Simulation summary

* Ni2In3 [P-3m1], (0001) surface, 10.5 Å film: MACE-MPA-0 (machine-learned potential) surface energy 0.90 J/m2
* ordered PtGe0.5Si0.5 [P21/m, No. 11], (0 1 0)-oriented surface, 5.5 Å thick film: GGA-PBE (remark: doubtful: it includes the strain energy of another functional's geometry) surface energy 1.29 J/m2
* MnP, film, in (100) orientation,, roughly 8 angstroms thick: LDA work function 4.88 eV
* YScAlN3 [P1], Zr substituting for Sc (site 2 of 2), 1 in 4: r²SCAN computed widest gap near the Fermi level 0.701 eV, computed gap between filled and empty levels 0.000 eV
* ordered InP0.5As0.5 [R3m, No. 160], neutral vacant indium site (Va_In) (next to 1 As and 3 P), simulation box of 28 atoms: GGA-PBE (remark: doubtful: the moment doesn't fit the electron count, so bands are partly filled on this k-mesh) net spin moment of the cell 1.913 μB, largest spin moment on one atom 0.146 μB
* CdTe [I-4m2], neutral Te vacancy, under +0.75% of biaxial strain in the (001) plane, 32-atom cell: GGA-PBEsol mean outward shift of the defect site's first shell of neighbours -0.108 Å, largest shift of a host atom 0.893 Å
* sudburyite (PdSb) [P63/mmc, No. 194]: PET-OMAD-S (machine-learned potential) volume 20.2 Å³/atom; vs experimental value: volume = 20.10 Å³/atom (diffraction)
* tetragonal SrTiO3 [I4/mcm], (100) surface, 5.5 Å film: GGA-PBE electron affinity 2.33 eV; vs experimental value: SrTiO3 (Pm-3m): electron affinity = 3.9 eV
* PbO [P4/nmm]: r2SCAN+rVV10 formation energy -1.28 eV/atom; vs experimental value: formation enthalpy = -219.4 kJ/mol (red tetragonal, 298 K)
* As2Co2Sr [I4/mmm, No. 139]: GGA-PBE lattice constant a 3.978 Å, lattice constant c 11.61 Å; vs experimental value: a = 3.955 Å (single crystal, single-crystal XRD)
* PdPtSe2S2 [P-1]: MACE-MPA-0 (machine-learned potential) (remark: doubtful: it relaxed to a cell whose proportions differ from the given one's by over 8%) transverse speed of sound in a polycrystal 1.648 km/s, elastic Debye temperature 186.9 K
* CuO2Sn [P4mm, No. 99]: rev-vdW-DF2 formation energy -0.96 eV/atom
* CuFeMn6 [Pm-3, No. 200], neutral vacant copper site (Va_Cu), simulation box of 32 atoms: GGA-PBE (remark: doubtful) mean outward shift of the defect site's first shell of neighbours -0.082 Å, largest shift of a host atom 0.082 Å
* γ-SnF2 [P41212], (001) surface, 10.2 Å film: PBE0@PBE computed smallest direct gap 4.627 eV
* AgInS2 [P3m1, No. 156], titanium-on-indium substitution (Ti_In), 1 of 9 replaced: GGA-PBEsol lattice constant a 4.071 Å, lattice constant c 6.639 Å, mean distance from the doped site to its 4 nearest neighbours 2.328 Å, change in volume per atom -1.227 %
* B3CaLiMg3N6 [R-3m, No. 166]: GGA-PBEsol (remark: doubtful: the cell and its end members may not have kept one structure) energy of mixing from LiCa4B3N6 and LiMg4B3N6 in the Im-3m structure -26.86 meV/atom
* Bi2Te2Se, sheet, under -1% of biaxial strain in its plane: GGA-PBEsol lattice constant a 4.220 Å, height between the outermost atoms 7.290 Å
* Cd4HgSe4Te [Cm, No. 8]: r²SCAN mean distance from Te to its 4 nearest neighbours 2.814 Å, mean distance from Se to its 4 nearest neighbours 2.672 Å
* hcp Ag, (0001)-oriented surface, 12.0 Å thick film: GGA-PBE work function 4.41 eV; vs experimental value: Ag (phase not stated): work function = 4.26 eV (relatively uncertain, photoemission)
* CaCN2 [C2/m], neutral Ca vacancy, under -0.5% of biaxial strain in the (0001) plane, 32-atom cell, from the pure elements: PET-OMat-S (machine-learned potential) formation energy 7.29 eV
* CuO [P42/mmc, No. 131], (1 0 1)-oriented surface, 5.0 Å thick film: GGA-PBEsol work function 5.57 eV; vs experimental value: CuO (C2/c): work function = 5.34 eV (photoemission)
* Cu3Se2 [Cmm2, No. 35]: GGA-PBEsol lattice constant a 5.336 Å, lattice constant b 5.363 Å, lattice constant c 5.692 Å
* AlGaInN3 [Cm, No. 8], (0 1 0)-oriented surface, 4.9 Å thick film: GGA-PBEsol electron affinity 4.42 eV
* tetragonal O3PbTi [P4mm, No. 99]: GGA-PBE computed band gap 1.92 eV